First-principles data

With r²SCAN, we obtain for CuW$_{3}$O$_{9}$ (space group P4/mmm) a mean atomic volume of 13.3 Å³ per atom. Calculations on LiAgBr$_{2}$ (space group P$\bar{4}$m2) with r²SCAN+rVV10 yield a mean atomic volume of 26.9 Å³ per atom. Calculations on Ba$_{5}$SrC$_{12}$O$_{12}$N$_{12}$ (space group R32) with r²SCAN+rVV10 yield a mean atomic volume of 13.3 Å³ per atom. With r²SCAN+rVV10, we obtain for InBi (space group Pm-3m) a mean atomic volume of 28.5 Å³ per atom. In the lab, InBi (P4/nmm) shows a volume of 29.88 Å³/atom (diffraction). Calculations on Rb$_{10}$CdBr$_{12}$F$_{48}$ (space group P422) with r²SCAN+rVV10 yield a mean atomic volume of 18.4 Å³ per atom. With r²SCAN, we obtain for hexagonal YInO$_{3}$ (space group P6$_{3}$cm) a mean atomic volume of 14.0 Å³ per atom. Measurements on it find a volume of 13.86 Å³/atom (diffraction). Calculations on Ge2TeO6 (space group P-31m) with r²SCAN yield a mean atomic volume of 10.9 Å³ per atom. Calculations on ZnInGeN$_{3}$ (space group P2$_{1}$) with r²SCAN yield a mean atomic volume of 12.7 Å³ per atom. With r²SCAN, we obtain for ZnSnS2 (space group Pnma) a mean atomic volume of 23.4 Å³ per atom. Calculations on Rb$_{2}$PbO$_{2}$ (space group P$\bar{1}$) with r²SCAN+rVV10 yield a mean atomic volume of 24.4 Å³ per atom. With r²SCAN, we obtain for ErAuPb (space group F-43m) a mean atomic volume of 25.5 Å³ per atom. When it is measured, the volume is 25.00 Å³/atom (diffraction). Calculations on BaI$_{2}$·H$_{2}$O (space group Pnma) with r²SCAN+rVV10 yield a mean atomic volume of 24.5 Å³ per atom.